Computed values

HSE06 gives YSc₂InN [P4/mmm, no. 123] a DOS near E_F (about ±0.2 eV) of 0.376 states/eV per atom. revTPSS predicts that cubic titanium trialuminide (-1% uniaxial strain along [110]) has a DOS near E_F (about ±0.2 eV) of 0.578 states/eV per atom, an average Fermi velocity of 5.207 10⁵ m/s, an E(ε) − E(0) of 1.194 meV atom⁻¹ and a σ (uniaxial, tension positive) of -2.162 GPa. PET-MAD-S 1.6+D3(BJ) (machine-learned potential) predicts that C₇Cl₅N [Pc, no. 7] has a polycrystalline shear modulus in the Voigt-Reuss-Hill approximation of 3.92 GPa, a VRH Young's modulus of 10.28 GPa and a Voigt-Reuss-Hill Poisson ratio ν_VRH of 0.312. LDA gives Ta₂W₃Ru₄ [P3̄m1, no. 164] a DOS near E_F (about ±0.2 eV) of 1.137 states/eV per atom. PBEsol gives MoCr7 [I4/mmm] (at 6 GPa) a bulk modulus of 303 GPa. rVV10 predicts that CrPd₈ [I4/mmm, no. 139] (spins alternating (110) planes) has a DOS near E_F (about ±0.4 eV) of 1.327 states/eV per atom and a max. atomic spin moment m_s of 2.472 μ_B. rVV10 predicts that C₆H₃Br₃ [C2/c, no. 15] has an atomic volume of 16 A^3/atom. r²SCAN+rVV10 predicts that PtSnSe3 [P1] (P1 order) has a heat of formation of -0.2 eV/atom. N12-SX predicts that C₁₄H₂₄N₂NiO₁₅P₄ [C2/c, no. 15] (-1% biaxial strain in the (001) plane) has a total magnetic moment per atom of 0.0 Bohr magnetons per atom. r2SCAN predicts that Rh₄Cu₆NiRu [P1̄, no. 2] has an atomic volume of 12 A^3/atom. r²SCAN+rVV10 predicts that Zr₂InN [P6₃/mmc, no. 194] (+0.8% biaxial strain in the (0001) plane) has an atomic volume of 17 A^3/atom. SG4 predicts that Ba₂PtNi₃ [R3̄m, no. 166] has an atomic volume of 18 A^3/atom. HSE06 predicts that Ba₂FeTaO₆ (barium iron tantalate) [P4/mmm, no. 123] (+1.6% biaxial strain in the (001) plane, other dimensions held) (remark: not the ground state) has a max. atomic spin moment m_s of 4.241 μ_B. SevenNet-l3i5 (machine-learned potential) predicts that Ca₂LuPt₇P₃ [I4̄m2, no. 119] has a lowest zone-center optical phonon frequency (negative if imaginary) of 38.40 cm⁻¹. r²SCAN+D3(BJ) predicts that CdI2-type silicon disulfide [P3̄m1, no. 164] has a m_e* of 0.38 mₑ. PET-MAD-S 1.6+D3(BJ) (machine-learned potential) predicts that C₄H₁₆Cl₆N₂Pt [Immm, no. 71] (at 8 GPa) has an atomic volume of 10 A^3/atom. MACE-MPA-0 (machine-learned potential) gives BaSi₄O₉ [C2, no. 5] (remark: without LO-TO splitting) a highest Γ-point phonon frequency of 989 cm⁻¹. MACE-MPA-0 (machine-learned potential) predicts that MnTe [P63/mmc] (+2% biaxial strain in the (0001) plane) has an E(ε) − E(0) of 4.182 meV atom⁻¹ and an average of the two in-plane principal stresses (tension taken as positive) of 1.385 GPa. PET-OMAD-S (machine-learned potential) gives PbSn2CdTe4 [Pmm2] an atomic volume of 31 A^3/atom. HSE06 gives Ta₂TiNb₃C₆ [P3m1, no. 156] a DOS near E_F (about ±0.4 eV) of 0.334 states/eV per atom. When LuCrO4 (I41/amd) is measured, the volume is 12.76 Å³/atom (diffraction). r2SCAN predicts that LuCrO4 [I41/amd] (spins ferromagnetic) has an atomic volume of 13 A^3/atom. MACE-MPA-0 (machine-learned potential) gives MoAg [Pm-3m] (remark: without LO-TO splitting) a highest Γ-point phonon frequency of 175 cm⁻¹. PET-OMat-S (machine-learned potential) gives LaZnSi2 [P21/m] (-0.75% uniaxial strain along [100]) an E(ε) − E(0) of 0.269 meV atom⁻¹ and a σ (uniaxial, tension positive) of -0.493 GPa. PBEsol gives HfTiCo₂B₆ [C2/m, no. 12] (at 2.5 GPa) an atomic volume of 8 A^3/atom.